GGA-PBEsol predicts that orthorhombic Ga9Cd in Amm2 (under 2.5 GPa pressure) has a V/N of 17.7 Å3/atom.
GGA-PBEsol predicts that tetragonal TeMoO6 in P4/mmm has a V/N of 13.6 Å3/atom.
CHGNet 0.3.0 (machine-learned potential) gives orthorhombic dimolybdenum carbide (under 5 GPa pressure) a V/N of 12.4 Å3/atom.
PBE+U predicts that NiB2O4F in P32 has a V/N of 10.1 Å3/atom.
GGA-PBE gives γ''-Ni3Nb in I4/mmm a V/N of 12.4 Å3/atom. Experimentally, it has a volume of 12.14 Å³/atom (diffraction).
PET-OMat-S (machine-learned potential) predicts that hexagonal close-packed titanium has a V/N of 17.3 Å3/atom. As measured, Ti (P63/mmc) has a volume of 17.66 Å³/atom (diffraction).
WC gives Ru4Rh in I4/mmm a V/N of 13.6 Å3/atom.
GGA-PBEsol predicts that WSiC2 in P3m1 (+0.75% biaxial strain in the (0001) plane) has a V/N of 11.7 Å3/atom.